{"compound": "CaBiO2Cl(10-1)", "space_group": "P2_1/m", "method": "DFT (r2SCAN)", "γ_surf [J m⁻²]": 0.41}
{"compound": "Ba3Sn2", "space_group": "R-3", "system": "(02-21) surface", "method": "r2SCAN+rVV10", "γ_surf [J m⁻²]": 0.56}
{"compound": "MgCdO2", "space_group": "R-3m", "system": "silver interstitial (Ag_i)", "method": "DFT (r2SCAN)", "excess volume of the cell with one added Ag atom over the pristine cell [Å^3]": 32.6, "net spin moment change of the simulation cell after inserting one silver atom [μ_B]": 0.00}
{"compound": "GdAl3(10-10)", "space_group": "P6_3/mmc", "method": "DFT (r2SCAN)", "γ_surf [J m⁻²]": 1.16}
{"compound": "Sr5Ga6O14", "space_group": "P21/c", "method": "PBEsol ΔSCF, scaled to measurement", "estimated E_abs (Ce³⁺, lowest 4f→5d) [eV]": 3.29}
{"compound": "In6WO12", "space_group": "R-3", "method": "DFT (r2SCAN)", "equilibrium crystal shape (ECS) elongation": 1, "equilibrium crystal shape (ECS) flatness": 1.27, "fraction of the Wulff shape covered by the predominant {hkl} family [%]": 48, "Wulff-averaged surface energy [J m⁻²]": 0.972, "nanoparticle formation energy (size 5 nm) [eV per atom]": -1.840, "sphericity Ψ of the equilibrium particle shape": 0.88}
{"compound": "CdAsP", "space_group": "Pna2_1", "method": "hybrid DFT (HSE06)", "theoretical bandgap [eV]": 1.83}
{"compound": "Fe8N", "space_group": "I4/mmm", "method": "DFT (r2SCAN)", "volumetric mass density [g/cc]": 7.58, "E_hull (compound itself excluded from the hull) [meV/atom]": -27, "atomization energy per atom [eV per atom]": 4.74, "DOS at the Fermi level [per eV per atom]": 0.36, "experimental value": "density = 7.41 g/cm³ (α'')"}